First-principles data

2H-WTe₂, +1.5% equibiaxial strain in (0001); DFT-PBE; hole mass (harmonic mean over directions): 1.135 m_e
AlB₇N₈ [Pmm2]; r²SCAN+rVV10; theoretical smallest direct gap: 3.224 eV
YNi₂B₂C [I4/mmm]; AM05; density of states within about 0.2 eV of the Fermi level: 0.461 states/eV per atom
CoFeN₂ [P4̄m2], +0.8% equibiaxial strain in (001); DFT-PBE; lowest optical phonon at the zone centre (negative if imaginary): 142.0 cm⁻¹
K₃As [Fm3̄m], +2% equibiaxial strain in (110); DFT (LDA); volume: 30.9 Å³ per atom [experiment: unstrained K3As (P63/mmc): volume = 36.99 Å³/atom (diffraction)]
HfZrGeTiO8 [I-4], on the lattice of HfZrGeSiO8; SevenNet-0+D3(BJ) (machine-learned potential); shear modulus (Hill average): 46.20 GPa; Young's modulus (Hill average): 130.8 GPa; elastic constant C11: 409.5 GPa; elastic constant C12: 217.2 GPa; elastic constant C13: 172.2 GPa; elastic constant C33: 378.8 GPa
SiGe [P6₃/mmc]; optB86b-vdW; density of states within about 0.2 eV of the Fermi level: 0.379 states/eV per atom; mean Fermi velocity: 11.11 10⁵ m/s; energy relative to the Imm2 structure: 303.6 meV/atom
C15 ZrMo₂ [Fd3̄m], +0.8% equibiaxial strain in (001); DFT-r2SCAN (remark: without LO-TO splitting); highest zone-center phonon frequency: 318 cm⁻¹
LiPdGa₂ [Pm3̄m]; DFT (LDA) (remark: doubtful: it includes the strain energy of another functional's geometry); energy relative to the Fm-3m order: 77.11 meV/atom
HfTi₇N₈ [P2/m], -1.5% equibiaxial strain in (100); GFN1-xTB (tight binding); volume: 9.1 Å³ per atom
Ni₆MgAlC₂ [P4/mmm]; MACE-MPA-0 (machine-learned potential) (remark: without LO-TO splitting); highest zone-center phonon frequency: 597 cm⁻¹
Ti₂CN [R3̄m], -2% equibiaxial strain in (0001); GFN1-xTB (tight binding); volume: 9.3 Å³ per atom
LaScNiO4 [I4mm], at 2 GPa; DFT-PBEsol; volume: 11.5 Å³ per atom
Cu3FeSi4 [R3], at 2.5 GPa; DFT-PBE; lattice constant a: 6.712 Å; lattice constant c: 7.546 Å; density: 6.073 g/cm³; mean distance to the nearest neighbour: 2.408 Å; shortest distance from Fe to its first shell of neighbours: 2.371 Å; longest distance from Fe to its first shell of neighbours: 2.837 Å
InGa₃AlSb₅ [R3m], +1% equibiaxial strain in (0001); PET-OMAD-S+D3(BJ) (machine-learned potential); volume: 29.2 Å³ per atom
Hg4SeTe3 [P3m1]; Stillinger-Weber (force field); shear modulus (Hill average): 15.24 GPa; Young's modulus (Hill average): 41.03 GPa; elastic constant C11: 66.01 GPa; elastic constant C12: 35.38 GPa; elastic constant C13: 31.89 GPa; elastic constant C33: 68.98 GPa
Ti₂CrCN₂ [P3̄m1]; MS2 (remark: doubtful: it includes the strain energy of another functional's geometry); formation energy: -1.17 eV per atom
In₂AlN₃ [C2/m]; r²SCAN+SOC; hole mass (harmonic mean over directions): 0.467 m_e
RbAu₃O₂ [P3̄m1]; DFT-PBE; lowest optical phonon at the zone centre (negative if imaginary): 19.41 cm⁻¹
Ag2CoGeO4 [Pc]; PBE+U; volume: 14.3 Å³ per atom
GaP; PBE+D3; formation energy: -0.45 eV per atom [experiment: formation enthalpy = -24.4 kcal/mol (sphalerite, 298 K, dissociation pressure)]
Ca₅Si₃ [I4/mcm]; DFT-r2SCAN (remark: doubtful); density of states within about 0.4 eV of the Fermi level: 0.352 states/eV per atom
Ga2Al2Sb3As [Amm2]; DFT-PBE; formation energy: -0.21 eV per atom
Mg₂CdPb [Pmm2]; DFT-PBE; lattice constant a: 3.371 Å; lattice constant b: 5.345 Å; lattice constant c: 5.398 Å; density: 6.287 g/cm³; mean distance to the nearest neighbour: 3.136 Å; shortest distance from Cd to its first shell of neighbours: 3.104 Å
CdMgPt₄ [P6̄]; PW91; theoretical band gap: 0.00 eV
NiAl2 [P-3m1], +1.5% biaxial strain in the (0001) plane, other dimensions held; SevenNet-0 (machine-learned potential); lowest optical phonon at the zone centre (negative if imaginary): 156.6 cm⁻¹
Zn₄SiGe₃N₈ [P1], uniaxial [010] strain of +1.2%; DFT-PBE; volume: 12.1 Å³ per atom
SnSi5 [P3m1]; DFT-PBE; volume: 22.8 Å³ per atom
MoVS₂Se₂ [P3m1]; DFT (LDA); net magnetic moment: 0.00 μB per atom
monoclinic BaBiO₃ [C2/m]; r²SCAN+D4 (remark: doubtful: the gap is so narrow that the bands may be crossed or inverted); theoretical smallest direct gap: 1.101 eV
Ta₂VMoP₄ [Pm]; DFT-PBEsol; density of states within about 0.2 eV of the Fermi level: 0.390 states/eV per atom
Zr₂Ti₂NbN₅ [Immm], +1.5% equibiaxial strain in (100); vdW-DF-cx; density of states within about 0.2 eV of the Fermi level: 0.395 states/eV per atom; mean in-plane stress, positive in tension: 7.713 GPa